Simulation summary

* BN, two-dimensional structure: PET-OMat-S (machine-learned potential) lowest zone-center optical phonon frequency (negative if imaginary) 784.9 cm-1
* Sb$_4$PO$_4$Cl [C2/m, No. 12]: DFT (LDA) volume 17 Å³ per atom
* TiTaVSi$_6$ [P2, No. 3], +1% isotropic strain within the (100) plane: optB86b-vdW electronic DOS in a window of about ±0.2 eV centered on the Fermi energy 0.310 states/eV per atom
* Zr$_3$Ti$_4$N$_7$ [C2/m, No. 12], +1.6% strain along [001], no Poisson relaxation: DFT-PBE electronic DOS in a window of about ±0.4 eV centered on the Fermi energy 0.407 states/eV per atom
* otavite (CdCO$_3$), +1.5% isotropic strain within the (0001) plane: CHGNet 0.3.0 (machine-learned potential) volume 12 Å³ per atom [measured: unstrained CdCO3 (R-3c): volume 11.39 Å³/atom (diffraction)]
* CuPt-ordered Ga$_2$PAs [R3m, No. 160]: GW (G0W0 from PBE) calculated electronic band gap 1.5 eV [measured: Ga2PAs (alloy, F-43m): band gap 2.0 eV (300 K)]
* HfCoPdSi$_2$ [Cmme, No. 67]: DFT-PBEsol electronic DOS in a window of about ±0.2 eV centered on the Fermi energy 0.580 states/eV per atom
* ZrCrN$_2$ [P4/mmm, No. 123]: DFT-HSE06 largest local magnetic moment (spin contribution) 2.745 Bohr magnetons